We ran r²SCAN+rVV10 on orthorhombic NiGe (+1.5% uniaxial strain along [010]) and found that its volume is 13.2 Å³ per atom. When unstrained NiGe (Pnma) is measured, the volume is 13.40 Å³/atom (diffraction).

We ran LDA on CrMn2Ga (Fm-3m) (remark: doubtful: it includes the strain energy of another functional's geometry) and found that its energy of formation is 0.47 eV per atom.

We ran HSE06 on ordered Be2Zr0.5Ti0.5 (Immm) (-1% biaxial strain in the (001) plane) and found that its lowest optical phonon at the zone centre (negative if imaginary) is 106.2 cm⁻¹.

We ran PBEsol on ordered Ga0.25Al0.75Sb (R3m) and found that its calculated band gap is 0.58 eV.